First-principles data

| Compound | Space group | Case | Theory | Remark | Result | measured |
|---|---|---|---|---|---|---|
| Sr₂LuBiO₆ | C2/m, No. 12 | - | MN15 | - | calculated widest gap near the Fermi level 5.011 eV; calculated gap between filled and empty levels 5.011 eV | - |
| Na₂PdS₂ | Cmc2₁, No. 36 | - | DFT (PBEsol) | - | calculated widest gap near the Fermi level 0.924 eV; calculated gap between filled and empty levels 0.924 eV | - |
| In₂GaP₃ | Pmm2, No. 25 | - | hybrid DFT (HSE06) | - | calculated widest gap near the Fermi level 1.735 eV; calculated gap between filled and empty levels 1.735 eV | - |
| triclinic copper tungstate | P1̄, No. 2 | indium on the tungsten site (In_W), 1-in-4 replacement | hybrid DFT (HSE06) | not the ground state; doubtful | calculated widest gap near the Fermi level 1.698 eV | undoped CuWO4 (P-1): band gap = 2.25 eV |
| 2H-tungsten ditelluride | P6₃/mmc, No. 194 | germanium on the tellurium site (Ge_Te), 1-in-16 replacement | DD-RSH-CAM | - | calculated widest gap near the Fermi level 0.696 eV; calculated gap between filled and empty levels 0.696 eV | WTe2 (1T' monolayer, Pmn21): band gap = 0.06 eV (monolayer, film, doped, ARPES) |
| ordered In₀.₂₅Ga₀.₃₇₅Al₀.₃₇₅N | R3m, No. 160 | carbon on the nitrogen site (C_N) (site 1 of 8), C doping level: 3.12% | hybrid DFT (HSE06) | - | calculated widest gap near the Fermi level 1.116 eV; calculated gap between filled and empty levels 0.000 eV; largest spin moment on one atom 0.300 μB | - |
| NaY₂AgSe₄ | P2/m, No. 10 | neutral vacant yttrium site (Va_Y) (site 1 of 2), 32-atom simulation cell | HSE12s | doubtful: a hybrid seldom loses a moment, so this one has probably kept a false state from its start | calculated widest gap near the Fermi level 2.072 eV; calculated gap between filled and empty levels 0.000 eV; net spin moment of the cell 0.000 μB; largest spin moment on one atom 0.000 μB | - |
| ordered AlAs₀.₂Sb₀.₈ | Imm2, No. 44 | neutral interstitial oxygen atom (Oᵢ), 50-atom simulation cell | hybrid DFT (HSE06) | - | calculated widest gap near the Fermi level 1.230 eV; calculated gap between filled and empty levels 0.000 eV | - |
| SiSe2 | P21/c | Ru substituting for Si (site 2 of 2), 1 in 8 | hybrid DFT (HSE06) | doubtful | calculated widest gap near the Fermi level 0.923 eV | undoped SiSe2 (phase not stated): band gap = 2.4 eV |
| ordered Cs₁.₅Na₁.₅As | R3̄m, No. 166 | neutral vacant sodium site (Va_Na), 32-atom simulation cell | HSE12s | doubtful | calculated widest gap near the Fermi level 0.269 eV; calculated gap between filled and empty levels 0.269 eV | - |
| Ge2As2Te5 | P-3m1 | Bi substituting for As, 1 in 8 | r²SCAN+rVV10 | - | calculated widest gap near the Fermi level 0.320 eV; calculated gap between filled and empty levels 0.320 eV | - |
| Ag₄TeO₄S | P2₁3, No. 198 | molybdenum on the silver site (Mo_Ag) (3-fold site), 1-in-16 replacement | hybrid DFT (HSE06) | doubtful: the moment doesn't fit the electron count, so bands are partly filled on this k-mesh | calculated widest gap near the Fermi level 0.822 eV; calculated gap between filled and empty levels 0.000 eV; net spin moment of the cell 4.75 μB; largest spin moment on one atom 3.523 μB | - |
| PbB₂ZrO₆ | R3̄, No. 148 | - | hybrid DFT (HSE06) | - | calculated widest gap near the Fermi level 5.426 eV; calculated gap between filled and empty levels 5.426 eV | - |
| aluminum antimonide | F4̄3m, No. 216 | ruthenium on the aluminum site (Ru_Al), 1-in-16 replacement | DFT-LDA | - | calculated widest gap near the Fermi level 0.330 eV; calculated gap between filled and empty levels 0.000 eV | undoped AlSb (F-43m): band gap = 1.6 eV |
| Cd2SSe | P-1 | - | hybrid DFT (HSE06) | - | calculated widest gap near the Fermi level 0.804 eV; calculated gap between filled and empty levels 0.804 eV | - |
| P₂WO₈ | - | 2D sheet | HISS | - | calculated widest gap near the Fermi level 3.517 eV; calculated gap between filled and empty levels 3.517 eV | - |
| wolframite-type magnesium tungstate | P2/c, No. 13 | selenium on the oxygen site (Se_O) (next to 1 W), 1-in-16 replacement | hybrid DFT (HSE06) | - | calculated widest gap near the Fermi level 2.962 eV; calculated gap between filled and empty levels 2.962 eV | MgWO4 (P2/c): optical gap = 4.17 eV (at an unstated temperature, by ultraviolet–visible spectroscopy, on a sample made by solid-state reaction) |
| Sr₂AlBiO₆ | P2₁/c, No. 14 | neutral vacant bismuth site (Va_Bi), 40-atom simulation cell | hybrid DFT (HSE06) | doubtful: two programs disagree under PBEsol | calculated widest gap near the Fermi level 0.842 eV; net spin moment of the cell 5 μB | - |
| ordered Mg₀.₂₅Zn₀.₆₂₅Cd₀.₁₂₅Se | P4̄2m, No. 111 | middle pair | r²SCAN0 | - | calculated widest gap near the Fermi level 3.461 eV; calculated gap between filled and empty levels 3.461 eV | - |
| BaH₄O₂Br₂ | C2/c, No. 15 | nitrogen on the oxygen site (N_O), 1-in-16 replacement | EV93 | doubtful | calculated widest gap near the Fermi level 3.816 eV | - |
| Cd₃Zn₄Te₇ | R3m, No. 160 | copper on the cadmium site (Cu_Cd) (site 2 of 3), 1-in-9 replacement | hybrid DFT (HSE06) | doubtful | calculated widest gap near the Fermi level 1.468 eV; net spin moment of the cell 0.000 μB; largest spin moment on one atom 0.000 μB | - |
| Rb₂ZnP₂Se₆ | P1̄, No. 2 | - | DFT (PBEsol) | - | calculated widest gap near the Fermi level 1.735 eV; calculated gap between filled and empty levels 1.735 eV | - |
| Rh2O3(II)-type ferric oxide | - | - | DFT (r2SCAN) | - | calculated widest gap near the Fermi level 0.319 eV; calculated gap between filled and empty levels 0.319 eV | Fe2O3 (hematite, R-3c): band gap = 2.3 eV (298 K, n-type) |
| Cd₂HgS₃ | Cc, No. 9 | silver on the mercury site (Ag_Hg), 1-in-6 replacement | hybrid DFT (HSE06) | - | calculated widest gap near the Fermi level 1.435 eV; calculated gap between filled and empty levels 0.000 eV | - |